First-principles data

cubic HfNH (F-43m) by PBEsol+U (remark: without LO-TO splitting) => ω_max(Γ) 1179 cm⁻¹
CsLi2TeBr (I4mm) by DFT (LDA) => hole effective mass mh* harmonically averaged over directions 0.972 m₀
tetragonal TiW2Al2 (P4/mbm) by DFT (LDA) => formation energy -0.04 eV per atom
hexagonal Mn3Ge (P63/mmc), +1.6% biaxial strain in the (0001) plane by DFT-PBEsol => net spin moment 1.12 μB per atom; vs measured: unstrained Mn3Ge (D0_22, I4/mmm): saturation moment per atom 0.23 μB (298 K, composition Mn3.4Ge)
orthorhombic BaZn2AlGe (Imm2) by PET-MAD-S 1.6 (machine-learned potential) => bulk modulus B0 54 GPa
C-type Lu2Si2O7, 4 GPa by PBE0-1/3 => volume per atom 12.2 Å³/atom; vs measured: Lu2Si2O7 (C2/m) at ambient pressure: volume 12.51 Å³/atom (293 K, diffraction)
tetragonal K2LiIrCl6 (I4/m) by DFT-PBEsol => volume per atom 22.7 Å³/atom
tetragonal Co2NiRu5 (I4/mmm) by DFT-r2SCAN => net spin moment 0.44 μB per atom
hexagonal MgScAu2 (P6_3/mmc) by PET-MAD-S 1.6 (machine-learned potential) => volume per atom 19.4 Å³/atom
monoclinic SnTeS4 (C2/m) by HSE06+D3 => lowest optical-branch frequency at the BZ center (negative for an imaginary mode) -90.59 cm⁻¹
monoclinic BeCdSeTe (Cc) by DFT (LDA) => calculated E_gap 1.50 eV
tetragonal B2NP (P-4m2) by GFN1-xTB (tight binding) => second-order elastic constant C13 137.3 GPa, second-order elastic constant C33 456.4 GPa, second-order elastic constant C44 216.5 GPa, νH 0.186, empirical Vickers hardness estimate 28.93 GPa, aggregate compressional wave velocity VP 12.55 km s⁻¹
Sn4TeSeS6 (R3m) by PBEsol+D3(BJ) => bulk modulus B0 44 GPa
orthorhombic BaCaBeSb2 (Cmc2_1), +1.6% biaxial (100) strain at constant perpendicular cell length by PET-OMat-S (machine-learned potential) (remark: without LO-TO splitting) => ω_max(Γ) 329 cm⁻¹
tetragonal Ga2Te5 (I4/m), (001) in-plane biaxial strain of -2.4% by DFT-r2SCAN => calculated minimum direct band gap 1.164 eV; vs measured: Ga2Te5 (I4/m): smallest direct gap 1.36 eV (film, optical absorption corrected for scattering)
LiAgPb2I6 (R3), at 6 GPa by DFT-r2SCAN => volume per atom 31.8 Å³/atom
orthorhombic LiBaSrCuO4 (Pmmm) by SevenNet-l3i5 (machine-learned potential) => polycrystalline transverse sound velocity 2.930 km s⁻¹, elastic Debye temperature θD 395.7 K
3R-WS2 (R3m), -1.2% uniaxial strain along [1-100] by r2SCAN+D3(BJ) => strain-induced change in total energy 2.042 meV atom⁻¹, uniaxial stress σ (positive in tension) -2.983 GPa
Cd6S4SeTe (P3m1) by DFT-PBEsol => second-order elastic constant C44 13.21 GPa, νH 0.370, aggregate compressional wave velocity VP 3.796 km s⁻¹, polycrystalline transverse sound velocity 1.722 km s⁻¹, elastic Debye temperature θD 193.3 K
orthorhombic BaSrZr2O6 (Imm2) by DFT-PBEsol => conduction-band effective mass 0.66 m₀
rhombohedral CsAcTeSe (R3m), uniaxial strain ε = -0.5% along [11-20] by DFT-HSE06 => calculated minimum direct band gap 3.046 eV
hexagonal MoRh (P-6m2) by DFT-PBEsol => volume per atom 14.3 Å³/atom
trigonal Ga7AlN5As3 (P3m1), (0001) in-plane biaxial strain of -4.5% by HSEsol => electronic DOS in a window of about ±0.4 eV centered on the Fermi energy 0.060 states/eV per atom, strain-induced change in total energy 56.60 meV atom⁻¹, avg. in-plane stress (+ = tension) -14.76 GPa
Ba2TaSnO6 (P4/mmm), at 8 GPa by DFT-HSE06 => electronic DOS in a window of about ±0.2 eV centered on the Fermi energy 0.134 states/eV per atom
rhombohedral Rb2K2HgP2 (R-3m) by DFT-PBEsol => elastic Debye temperature θD 154.4 K
monoclinic ZnN6 (C2) by PET-OMat-S (machine-learned potential) => Voigt–Reuss–Hill shear modulus 7.26 GPa, E_Hill 18.82 GPa, νH 0.295, aggregate compressional wave velocity VP 3.301 km s⁻¹, polycrystalline transverse sound velocity 1.778 km s⁻¹, elastic Debye temperature θD 237.4 K
hexagonal MgCdSSe (P6_3mc) by SCAN => conduction-band effective mass 0.18 m₀
4H-Cu (P63/mmc) by DFT-HSE06 => electronic DOS in a window of about ±0.2 eV centered on the Fermi energy 0.233 states/eV per atom
TaWS2Se2 (P3m1), +2% biaxial strain in the (0001) plane by DFT (LDA) => electronic DOS in a window of about ±0.2 eV centered on the Fermi energy 0.456 states/eV per atom
rhombohedral LaYSbTe (R3m) by optB86b-vdW => volume per atom 31.4 Å³/atom
Mg6S2Te3Se (P1) by optB86b-vdW => conduction-band effective mass 0.20 m₀
rhombohedral Ti2InN (R-3m) by MS2 => electronic DOS in a window of about ±0.2 eV centered on the Fermi energy 0.579 states/eV per atom, average electron speed at the Fermi level 2.663 10⁵ m/s